Crystal	Symmetry	Case	Theory	Remark	Result	lab value
Ge1 Hf1 O8 Sn2	Immm, No. 71	-	PBEsol	-	computed bandgap 1.4 eV	-
1T-SnSe<sub>2</sub>	-	two-dimensional crystal, 1L nanosheet	PBE+D3(BJ)	-	computed E<sub>g</sub>^dir 1.112 eV	bulk SnSe2 (P-3m1): smallest direct gap = 1.62 eV (optical measurement)
θ-Al<sub>2</sub>Cu	I4/mcm, No. 140	-	PBEsol	-	average volume per atom 14 Å3/atom	volume = 14.96 Å³/atom (diffraction)
ZnO	Imm2	neutral O vacancy, under -4.5% of biaxial strain in the (110) plane, 32-atom cell	PBEsol	-	mean outward relaxation of the nearest neighbours around the defect -0.249 Å; maximum change in position of a host atom 0.310 Å	-
ordered W<sub>0.25</sub>Mo<sub>0.75</sub>Se<sub>2</sub>	P-6m2, No. 187	Ta incorporated on the Mo sublattice (site 2 of 2), 1/9 substitution	PBE+D3(BJ)	doubtful	total magnetic moment per cell 0.127 μB; largest single-site spin moment (m<sub>max</sub>) 0.029 μB	-
Nb2WMo2	R-3m	(0001) surface, 13.8 Å film	r²SCAN	-	mean density of states in a window of roughly ±0.2 eV centred on E<sub>F</sub> 0.699 states/eV per atom	-
Ba1 Cl1 K3 Se2	P4/mmm, No. 123	Te incorporated on the Cl sublattice, 1/4 substitution	PBEsol+D3	doubtful: it includes the strain energy of another functional's geometry	energy of substitution 3.3 eV	-
InP	-	(110) film, about 10 Å thick, with Ga for the outermost In	PW91	doubtful	mean density of states in a window of roughly ±0.2 eV centred on E<sub>F</sub> 0.526 states/eV per atom	-
ordered Ga<sub>0.5</sub>Al<sub>0.5</sub>N	Cm, No. 8	neutral N vacancy (site 5 of 6), 36-atom supercell, referenced to the pure elements	PBE+D3(BJ)	doubtful: it includes the strain energy of another functional's geometry	formation energy E<sub>f</sub> 5.3 eV	-
Co2 Cu1 Ni2	Immm, No. 71	-	MACE-MPA-0 (machine-learned potential)	without LO-TO splitting	top zone-centre optical mode 252 cm⁻¹	-
Ga2 N1 P1	P3m1, No. 156	(11-20) face, 3.5 Å thick	PBE	-	ionisation energy 5.5 eV	-
B1 Co2	I4/mcm, No. 140	-	PBE	-	net magnetization 0.7 Bohr magnetons per atom	saturation moment per atom = 0.507 μB (Al2Cu type, bulk magnetic measurements)
CrFeAl2	P4/mmm	W substituting for Cr, 1 in 8	r²SCAN	doubtful: it includes the strain energy of another functional's geometry	energy of substitution 0.9 eV	-
cubic Y<sub>2</sub>O<sub>3</sub>	-	neutral H interstitial, yttrium-rich, 40 atoms/cell	WC	doubtful: it includes the strain energy of another functional's geometry	formation energy E<sub>f</sub> 2.1 eV	-
ordered Sn<sub>0.5</sub>Si<sub>0.5</sub>O<sub>2</sub>	Cmmm, No. 65	(010) face, 9.7 Å thick	HSE06@PBE	-	computed bandgap 3.0 eV	-
ordered Cd<sub>0.5</sub>Mg<sub>0.5</sub>Te	P3m1, No. 156	(11-20) face, 6.9 Å thick	LDA	-	computed bandgap 2.3 eV	-
W2MoSi6	C222	(001) surface, 13.2 Å film	WC	-	computed bandgap 0.0 eV	-
Al2 Cu1 Ir1	Cmme, No. 67	Fe incorporated on the Al sublattice (12-fold site), 1/16 substitution	r²SCAN	-	mean density of states in a window of roughly ±0.4 eV centred on E<sub>F</sub> 0.124 states/eV per atom; spin polarization near E<sub>F</sub> -27.53 %; total magnetic moment per cell 3.937 μB; largest single-site spin moment (m<sub>max</sub>) 3.108 μB	-
O6 Sr2 Ta1 Ti1	Fm-3m, No. 225	-	SevenNet-0 (machine-learned potential)	-	average volume per atom 13 Å3/atom	-
N3 Ti2 Zr1	I4/mmm, No. 139	(110) face, 4.4 Å thick	LDA	-	mean density of states in a window of roughly ±0.2 eV centred on E<sub>F</sub> 0.493 states/eV per atom	-
Au1 Pd1 Sn8	C222, No. 21	(010) face, 5.8 Å thick	PET-MAD-S 1.6 (machine-learned potential)	-	surface energy σ 0.3 J/m²	-
Be3 Ga1	P-6m2, No. 187	neutral Be-on-Ga antisite defect, beryllium-rich, 48 atoms/cell	PBEsol	doubtful	formation energy E<sub>f</sub> 0.7 eV	-
Mo2 Si6 W1	C222, No. 21	(001) face, 19.8 Å thick	PBEsol	-	surface energy σ 2.2 J/m²	-
B2 MgAu	Pm-3m	neutral Mg-on-Au antisite, 32-atom cell, Mg-rich	PBE+D3	doubtful: it includes the strain energy of another functional's geometry	formation energy E<sub>f</sub> -0.6 eV	-
ordered Ga<sub>0.25</sub>Al<sub>0.75</sub>Sb<sub>0.5</sub>As<sub>0.5</sub>	Amm2, No. 38	-	PET-OMat-S (machine-learned potential)	-	polycrystalline longitudinal elastic wave velocity v<sub>l</sub> 4.852 km/s; isotropic aggregate V<sub>S</sub> 2.793 km/s; Debye temperature from elastic constants 308.6 K	-
Zr3C2	R-3c	(0001) surface, 5.4 Å film	vdW-DF-C09	-	workfunction 3.4 eV	-
L12 Pt<sub>3</sub>Zn	Pm-3m, No. 221	(111) face, 4.5 Å thick	optB88-vdW	-	computed bandgap 0.0 eV	-
Ga2 La1	P6/mmm, No. 191	neutral O interstitial, supercell of 24 atoms	LDA	-	mean density of states in a window of roughly ±0.4 eV centred on E<sub>F</sub> 0.447 states/eV per atom	-
MnP-type NiSi	Pnma	(001) surface, 13.8 Å film	PBEsol	-	surface energy σ 2.1 J/m²	-
Co4 Ni1 Y1	Cmmm, No. 65	-	PBE	doubtful: it includes the strain energy of another functional's geometry	formation energy from the elements -0.1 eV per atom	-
Mo1 Re1 S4	-	neutral S vacancy (next to 1 Mo and 2 Re) in a sheet, supercell of 36 atoms	r²SCAN	doubtful	mean density of states in a window of roughly ±0.4 eV centred on E<sub>F</sub> 0.301 states/eV per atom	-
ordered W<sub>0.25</sub>Mo<sub>0.75</sub>S<sub>1.5</sub>Se<sub>0.5</sub>	Pm, No. 6	Bi incorporated on the S sublattice (site 1 of 6), 8.33% Bi-doped	r²SCAN	doubtful: the moment doesn't fit the electron count, so bands are partly filled on this k-mesh	total magnetic moment per cell 0.887 μB; largest single-site spin moment (m<sub>max</sub>) 0.140 μB	-